Simulation summary

Crystal & Space group & System & Theory & Remark & Result & expt. \\
\hline
α-Cs3Sb2Cl9 & P-3m1 & - & DD-r2SCANH & - & calculated widest band gap in the vicinity of the Fermi level 3.915 eV; calculated energy separation between the highest filled and lowest empty states 3.915 eV & optical gap = 2.86 eV (295 K, UV-vis absorption) \\
Sr$_{2}$Cu$_{2}$HfSe$_{5}$ & C2/m, #12 & - & GGA-PBEsol & - & bulk elastic modulus 53 GPa & - \\
Y$_{5}$Te & P4/mmm, #123 & (110) surface, film 8.0 angstroms in thickness & LDA & - & work function φ 2.61 eV & - \\
Cd$_{4}$ZnTe$_{5}$ & I$\bar{4}$, #82 & (100) surface, film 20.2 angstroms in thickness & r2SCAN+D4 & doubtful: it includes the strain energy of another functional's geometry & surface formation energy 0.60 J m⁻² & - \\
Cu3Au-type PtNi$_{3}$ & - & Hf substituting for Ni, 1 in every 24 substituted & GGA-PBEsol & - & electronic DOS in a window of about ±0.4 eV centered on the Fermi energy 1.496 states/eV per atom; spin polarisation near the Fermi level -45.11 %; total spin magnetic moment of the cell 15.47 μB; maximum local spin moment 0.698 μB & - \\
Pd$_{2}$Pt$_{5}$Au$_{3}$Ag & Cm, #8 & - & EAM (force field) & - & atomic volume 15.4 Å³/atom & - \\
In$_{3}$GaSe$_{2}$S$_{2}$ & P3m1, #156 & neutral Ga antisite on the Se site (site 2 of 4), supercell of 48 atoms & r2SCAN+D3(BJ) & - & average outward breathing displacement of the defect's nearest neighbours -0.301 Å; maximum host-atom displacement Δr$_{max}$ 0.561 Å & - \\
φ-AgIn2 & I4/mcm & Pd substituting for In, 1 in 16 & r2SCAN+rVV10 & - & electronic DOS in a window of about ±0.4 eV centered on the Fermi energy 0.369 states/eV per atom & - \\